Calculated properties

According to HSE06, a neutral In monovacancy (V_In) (site 2 of 2) in monoclinic Y3Sc3In2N8 in P2/m (32-atom cell, from the pure elements) (remark: doubtful: it includes the strain energy of another functional's geometry) has a defect formation energy of 6.75 eV.
At the HSE06 level, the (11-20) hexagonal Ru5Rh surface in P-6m2 (4.0 Å film) shows a workfunction of 4.31 eV.
According to r2SCAN, a Mn dopant on a Ni site (Mn_Ni) in hexagonal NiFe in P6_3/mmc (1 in 18) (remark: doubtful) has a M_tot per cell of 65.41 Bohr magnetons.
According to r2SCAN, the (110) cubic La2CrGa6 surface in Fm-3m (12.6 Å film) (remark: not the ground state) has a surface energy of 1.12 J m-2.
According to r2SCAN+SOC, RuRhCrFeP4 in Pm has an average DOS within approximately ±0.4 eV of the Fermi level of 0.468 states/eV per atom, a largest local magnetic moment (spin contribution) of 0.880 Bohr magnetons and a maximum magnitude of the site-projected orbital moment of 0.017 Bohr magnetons.
According to r2SCAN, the (11-20) 3R-calcium digermanide surface in R-3m (5.9 Å film) has an avg. NN distance r_NN of 2.642 Å, a slab thickness between the outermost nuclei of 3.926 Å and a shortest nearest-neighbor distance of 2.445 Å.
At the HSE12s level, trigonal NbS (niobium monosulfide) in P3m1 shows an average DOS within approximately ±0.4 eV of the Fermi level of 0.502 states/eV per atom.
According to HSE06, orthorhombic Ni10Ag2ZnSb3 in Pmm2 (far pair) (remark: doubtful: it includes the strain energy of another functional's geometry) has a pair binding energy (negative = bound) of -0.703 eV.
At the WC level, the (110) orthorhombic Sr2Au2Bi surface in Cmmm (13.5 Å film) shows an average DOS within approximately ±0.2 eV of the Fermi level of 0.318 states/eV per atom.
According to PBEsol, a neutral Pt monovacancy (V_Pt) (next to 4 Ni and 8 Pt) in tetragonal CrPt6Ni in P4/mmm (32-atom cell) (remark: doubtful) has an average DOS within approximately ±0.4 eV of the Fermi level of 1.340 states/eV per atom, a DOS spin polarization near E_F of 31.56 % and a largest local magnetic moment (spin contribution) of 2.444 Bohr magnetons.
According to r2SCAN, the (110) cubic NbNi2Sn surface in Fm-3m (13.0 Å film) has a workfunction of 4.60 eV.
According to HSE06+D3, a free-standing 2D crystal of monoclinic WMoS2Se2 in P2/m (1 layer) has a calculated band gap E_g of 2.19 eV. In the lab, WMoS2Se2 (alloy, P63/mmc) shows an optical gap of 1.74 eV (nanostructure, UV-Vis absorbance).
According to r2SCAN, a Br dopant on a Te site (Br_Te) in rhombohedral LaYBiTe in R3m (1 in 7) has an average DOS within approximately ±0.4 eV of the Fermi level of 0.494 states/eV per atom.
According to HSE06, the (100) monoclinic Al5P2As3 surface in C2 (8.8 Å film) has a valence band maximum below the vacuum level of 5.29 eV.
According to r2SCAN, a slab cut parallel to the (100) plane of YIn6 (about 10 Å thick, with Ga for the outermost In) has a workfunction of 4.06 eV.
At the PBEsol level, Mn5Fe3Co4Si4 in P-43m (remark: doubtful) shows an average DOS within approximately ±0.4 eV of the Fermi level of 0.631 states/eV per atom, a DOS spin polarization near E_F of 79.49 %, a largest local magnetic moment (spin contribution) of 2.534 Bohr magnetons, a magnetocrystalline anisotropy energy E_MCA (positive favors an easy axis) of 0.000 meV/atom, a magnetocrystalline anisotropy energy per unit volume (positive values favor an easy axis) of 0.000 MJ/m³ and an orbital moment m_orb of the most strongly magnetic element of 0.011 Bohr magnetons.
According to HISS, ScNbSi in I4/mmm has a calculated band gap E_g of 0.00 eV.
According to vdW-DF-cx+U+SOC, a sheet of CoBr2 in P-3m1 (4 layers) has a magnetic moment per atom of 1.00 μB per atom.
At the rMS-RPBEl level, orthorhombic Ag3AuSn4 in Cmce (remark: doubtful: it includes the strain energy of another functional's geometry) shows an alloy formation enthalpy from the P63/mmc parent compounds AuSn and AgSn of -5.590 meV/atom.
At the HSE12 level, tetragonal Ag2CdSiS4 in I-42m shows a calculated band gap E_g of 2.45 eV. Experimentally, Ag2CdSiS4 (Pmn21) has a band gap of 2.56 eV (powder, diffuse reflectance).
According to HSE06, the (100) tetragonal Zr2Ni2Sb surface in P4/mbm (10.2 Å film) (remark: doubtful: it includes the strain energy of another functional's geometry) has a surface energy of 1.78 J m-2.
According to PBEsol, a neutral Pt monovacancy (V_Pt) (site 2 of 2) in rhombohedral Ca4Pt3 in R-3m (28-atom cell) has an average DOS within approximately ±0.4 eV of the Fermi level of 0.413 states/eV per atom.
According to r2SCAN-L, a Ga dopant on a Ge site (Ga_Ge) in hexagonal Mo4AlGeC2 in P-6m2 (1 in 4) (remark: doubtful: it includes the strain energy of another functional's geometry) has a substitutional energy of -0.37 eV.
According to r2SCAN+D3(BJ), neutral C at an interstitial site (C_i) in orthorhombic Ti4ZnN2 in Cmcm (42-atom cell) has an average DOS within approximately ±0.4 eV of the Fermi level of 0.413 states/eV per atom.
At the PBEsol level, orthorhombic Au4SnGeSb2 in Imma shows a B_0 of 94 GPa.
According to PBEsol, trigonal Co2Pd3Ni in P3m1 has an average DOS within approximately ±0.2 eV of the Fermi level of 1.125 states/eV per atom, a DOS spin polarization near E_F of -46.34 %, a G_VRH of 74.41 GPa, a Young's modulus (Voigt–Reuss–Hill average) of 200.1 GPa, an elastic constant C11 of 349.8 GPa and an elastic constant C12 of 162.9 GPa.
According to r2SCAN, rhombohedral Ti3CrC4 in R-3m has an average DOS within approximately ±0.4 eV of the Fermi level of 0.314 states/eV per atom, a DOS spin polarization near E_F of 50.65 % and a largest local magnetic moment (spin contribution) of 1.840 Bohr magnetons.
According to r2SCAN+D3(BJ), a neutral Te vacancy in Fe3GeTe2 in P63/mmc (36-atom cell, from the pure elements) has a defect formation energy of 1.75 eV.
According to HSE06, a slab cut parallel to the (0001) plane of VCo3 (about 14 Å thick, with Ni for the outermost Co) has a calculated band gap E_g of 0.00 eV.
At the HSE06 level, the (10-10) trigonal Sn2GeSi surface in P-3m1 (3.7 Å film, hydrogen-capped) shows an EA of 3.67 eV.
At the r2SCAN+D3(BJ) level, a neutral vanadium-on-W antisite (next to 4 S and 2 Se) in monoclinic W3VS7Se in Pm (24-atom cell) shows a mean outward displacement of first-shell atoms from the defect site of -0.050 Å and a largest displacement of a host atom of 0.055 Å.
At the r2SCAN level, a neutral Ca-on-Pt antisite in CaLaPt2Ni6B2 in P6/mmm (36-atom cell, from the pure elements) shows a defect formation energy of 0.94 eV.